Simulation summary

With PET-OMat-S (machine-learned potential), we obtain for a neutral Ti-site vacancy (VTi) (16-fold site) in Be-Ti compound Be$_{3}$Ti (C2/m) (36-atom cell, Be-rich) a formation energy of 2.00 eV. With r2SCAN+D3(BJ), we obtain for Zr$_{2}$CSi (Pmc2$_{1}$) (remark: doubtful: it includes the strain energy of another functional's geometry) a formation energy of -0.56 eV/atom. Calculations on the (110) surface of Li-Ca-Mg compound LiCa$_{2}$Mg (Fm$\bar{3}$m) (11.2 Å film) with GGA-PBE (remark: doubtful) yield a density of states within about 0.2 eV of the Fermi level of 0.974 states/eV per atom. Calculations on a neutral Mo-site vacancy (VMo) in ordered W$_{0.5}$Mo$_{0.5}$S$_{2}$ (P$\bar{6}$m2) (under +2% of biaxial strain in the (0001) plane, 24-atom cell, from the pure elements) with PBE+D3(BJ) yield a formation energy of 6.88 eV. With SevenNet-l3i5 (machine-learned potential), we obtain for a neutral Pt vacancy in PtNiCuAl2 (P3m1) (30-atom cell, from the pure elements) a formation energy of 2.06 eV. With LDA, we obtain for tetragonal indium monotelluride (remark: doubtful: it includes the strain energy of another functional's geometry) a formation energy of -0.19 eV/atom. In the lab, InTe (I4/mcm) shows a formation enthalpy of -71.2 kJ/mol (298.15 K, direct synthesis in a calorimetric bomb). Calculations on HfTeHF (Pmmm) with GGA-PBE yield a volume of 22.4 Å³/atom. Calculations on InGaP2 (Cm) with r²SCAN yield a mean distance from In to its 4 nearest neighbours of 2.593 Å.